Crystal	Symmetry	System	Theory	Remark	Result	experiment
Al2RhPt	Fm-3m, #225	-	TM	-	density of states N(E) averaged over approximately E_F ± 0.2 eV 0.649 states/eV per atom; mean Fermi velocity ⟨v_F⟩ 4.726 10⁵ m/s	-
Zn2Ni3CdMg2	Immm, #71	-	r2SCAN+rVV10	-	formation energy -0.1 eV/atom	-
SnBa2S4	Ama2, #40	-	r2SCAN+D3(BJ)	-	volume 30 Å^3/atom	SnBa2S4 (Pna21): volume 29.54 Å³/atom (diffraction)
Ru2LaSiAs	I4mm, #107	-0.5% biaxial strain in the (001) plane	DFT-PBEsol	-	density of states N(E) averaged over approximately E_F ± 0.2 eV 0.461 states/eV per atom; E_strain 0.928 meV atom⁻¹; average in-plane stress (tensile positive) -1.571 GPa	-
Zr2NbC2N	P-3m1	-	PET-OMAD-S (machine-learned potential)	-	c44 182.9 GPa; Hill-averaged Poisson ratio 0.238; longitudinal wave velocity of the polycrystalline aggregate 7.795 km s⁻¹; aggregate shear-wave velocity V_S 4.573 km s⁻¹; Debye temperature (elastic) 662.7 K	-
A15 PtMo3	Pm-3n, #223	-	DFT-PBEsol	-	ω_max(Γ) of the simulation cell 259.6 cm-1; Hill-averaged Poisson ratio 0.354; longitudinal wave velocity of the polycrystalline aggregate 5.617 km s⁻¹; aggregate shear-wave velocity V_S 2.667 km s⁻¹; Debye temperature (elastic) 360.8 K	-
PdNiFe2	Cmmm, #65	-	DFT-PBEsol	without LO-TO splitting	highest phonon wavenumber at q = 0 (without LO–TO splitting) 301 cm-1	-
TiNi5Al4	P4/mmm	-	vdW-DF3-opt2	-	density of states N(E) averaged over approximately E_F ± 0.2 eV 0.668 states/eV per atom	-
GaSc3	Pm-3m, #221	-	TPSS	-	density of states N(E) averaged over approximately E_F ± 0.2 eV 1.603 states/eV per atom; mean Fermi velocity ⟨v_F⟩ 1.932 10⁵ m/s	-
PbPdBaSi2	I4mm, #107	-	DFT-PBEsol	without LO-TO splitting	highest phonon wavenumber at q = 0 (without LO–TO splitting) 272 cm-1	-
Zr2HfSc	Cmmm, #65	-	BLYP	doubtful: it includes the strain energy of another functional's geometry	formation energy 0.1 eV/atom	-
AuLiO2	Cmcm, #63	-	DFT-HSE06	-	volume 13 Å^3/atom	-
AlGaPbS4	P4/nbm, #125	-	PET-OMAD-S (machine-learned potential)	-	min. optical phonon freq. at Γ (imag. as negative) 21.65 cm-1	-
MnRh	Pm-3m	+0.8% biaxial strain in the (110) plane	DFT-PBEsol	-	volume 13 Å^3/atom	unstrained MnRh (Pm-3m): volume 14.20 Å³/atom (diffraction)
SnAuNi	I4/mmm, #139	-	DFT-PBEsol	-	min. optical phonon freq. at Γ (imag. as negative) 64.33 cm-1	-
Cr6Ta3ZrHf2	Cmmm, #65	-	r2SCAN+rVV10	-	density of states N(E) averaged over approximately E_F ± 0.4 eV 0.884 states/eV per atom; spin polarization around the Fermi energy -75.31 %; maximum local spin moment 1.751 μ_B	-
Cs2V2Br5Cl	Amm2	-	DFT-r2SCAN	not the ground state	maximum local spin moment 2.623 μ_B	-
PtHf3S7Te	R3m, #160	-	DFT (LDA)	-	theoretical direct gap E_g,dir 0.475 eV	-
Zr3TaC2N2	Cmmm, #65	-	DFT-HSE06	-	density of states N(E) averaged over approximately E_F ± 0.2 eV 0.260 states/eV per atom	-
B2AsP	P3m1	1 + 1 superlattice	PET-MAD-S 1.6 (machine-learned potential)	-	lattice thermal conductivity at 300 K, averaged over x, y and z 335.6 W m-1 K-1; in-plane (⊥ c) lattice thermal conductivity at 300 K 387.0 W m-1 K-1; κ_L,c(300 K) 232.8 W m-1 K-1; average κ_L at 300 K (isotopically pure) 354.1 W m-1 K-1	-
Mo4TiNb	Cmmm, #65	-	DFT-PBEsol	-	ρ(300 K) 6 micro-ohm cm	-
GaPd2Sc3	P4/mmm, #123	-	DFT-r2SCAN	-	volume 18 Å^3/atom	-
Sr3SSe2	Immm, #71	-	DFT-PBEsol	-	formation energy -2.1 eV/atom	-
Sn2Pb2SSe3	Pmm2, #25	-	DFT-HSE06	-	theoretical VBM–CBM gap 0.3 eV	-